{"compound": "NbMnAl", "space_group": "P63/mmc", "method": "MACE-MPA-0 (machine-learned potential)", "mean atomic volume [Å^3/atom]": 15.2}
{"compound": "ikunolite (Bi4S3)", "space_group": "R-3m", "method": "HSE", "calculated band gap Eg [eV]": 0.00}
{"compound": "tetragonal Mn2AgAl3", "space_group": "P4/mmm", "system": "ε = -4.5% along [001], all other strain components zero", "method": "SCAN+rVV10", "calculated band gap Eg [eV]": 0.00}
{"compound": "triclinic HfZr2S5Te", "space_group": "P1", "system": "P1 configuration, 67% heteroatomic pairs", "method": "HSE06+D3", "mean atomic volume [Å^3/atom]": 24.9}
{"compound": "W2CoPt2Ni", "space_group": "P4mm", "system": "on the lattice of Fe2CoPt2Ni", "method": "GGA-PBEsol", "net spin moment [μB per atom]": 0.30}
{"compound": "tetragonal Fe5Pt2PdNi2", "space_group": "P4/mmm", "system": "(100)-plane biaxial strain: +2.4%", "method": "GGA-PBEsol", "net spin moment [μB per atom]": 1.62}
{"compound": "monoclinic Al2STe2", "space_group": "C2/m", "method": "LDA", "harmonic mean of the directional hole effective masses [mₑ]": 0.515}
{"compound": "orthorhombic PtSi2", "space_group": "Pnnm", "method": "HSE", "calculated band gap Eg [eV]": 0.00}
{"compound": "CrCdO6I", "space_group": "P312", "method": "r²SCAN", "unit-cell parameter a [Å]": 5.112, "cell length c [Å]": 4.836, "ρ_calc [g/cm³]": 5.877, "mean NN distance [Å]": 1.947}
{"compound": "tetragonal CoRh4", "space_group": "I4/m", "method": "SevenNet-0 (machine-learned potential)", "Hill shear modulus [GPa]": 66.63, "Young's modulus E in the Hill approximation [GPa]": 183.5, "elastic stiffness c11 [GPa]": 315.6, "elastic stiffness c12 [GPa]": 201.8, "elastic stiffness c13 [GPa]": 227.0, "elastic stiffness c33 [GPa]": 291.6}
{"compound": "Ir2CoNiAl4", "space_group": "P4mm", "method": "AM05", "net spin moment [μB per atom]": 0.06}
{"compound": "tetragonal Ca2MnO4", "space_group": "I4/mmm", "method": "WC", "remark": "not the ground state; doubtful: it includes the strain energy of another functional's geometry", "formation enthalpy [eV per atom]": -2.72}
{"compound": "C6H12P2O8", "space_group": "P-1", "method": "MS1", "remark": "doubtful: it includes the strain energy of another functional's geometry", "formation enthalpy [eV per atom]": -0.63}
{"compound": "WIrO4", "space_group": "Cmmm", "system": "-1% biaxial strain in the (100) plane", "method": "PET-OMAD-S (machine-learned potential)", "mean atomic volume [Å^3/atom]": 10.8}
{"compound": "orthorhombic FeAl2", "space_group": "Fddd", "method": "PBEsol+SOC", "calculated band gap Eg [eV]": 0.15}
{"compound": "Li4IrO4", "space_group": "I4/m", "method": "RPA@r²SCAN", "remark": "not the ground state", "formation enthalpy [eV per atom]": -1.64}
{"compound": "Cu2ZnSi2", "space_group": "C2/m", "method": "GGA-PBEsol", "min. optical phonon freq. at Γ (imag. as negative) [cm⁻¹]": 33.69}
{"compound": "trigonal WMo2Se4Te2", "space_group": "P3m1", "system": "uniaxially strained by +1.2% along [11-20]", "method": "rev-vdW-DF2", "harmonic mean of the directional hole effective masses [mₑ]": 0.729, "E_strained − E_unstrained [meV/atom]": 1.407, "uniaxial stress (+ tensile, − compressive) [GPa]": 1.707}
{"compound": "TaS2", "space_group": "P21/c", "method": "LDA", "remark": "doubtful: it includes the strain energy of another functional's geometry", "formation enthalpy [eV per atom]": -1.05, "experiment": "TaS2 (phase not stated): formation enthalpy -84.6 kcal/mol, or -1.22 eV/atom (298 K)"}
{"compound": "rhombohedral Sc2STe2", "space_group": "R-3m", "method": "rev-vdW-DF2", "mean atomic volume [Å^3/atom]": 25.2}
{"compound": "rhombohedral RbErS2", "space_group": "R-3m", "method": "B3LYP", "net spin moment [μB per atom]": 0.75}
{"compound": "delafossite AgInO2", "space_group": "R-3m", "method": "ωB97X", "mean atomic volume [Å^3/atom]": 15.0, "experiment": "volume 14.63 Å³/atom (diffraction)"}
{"compound": "tetragonal Y6Fe4AgAu", "space_group": "I4/mmm", "method": "HSE", "remark": "doubtful: it relaxed to a cell whose proportions differ from the given one's by over 8%", "net spin moment [μB per atom]": 1.05}
{"compound": "InGa3Se4", "space_group": "R3m", "method": "r²SCAN+D3(BJ)", "mean atomic volume [Å^3/atom]": 25.8}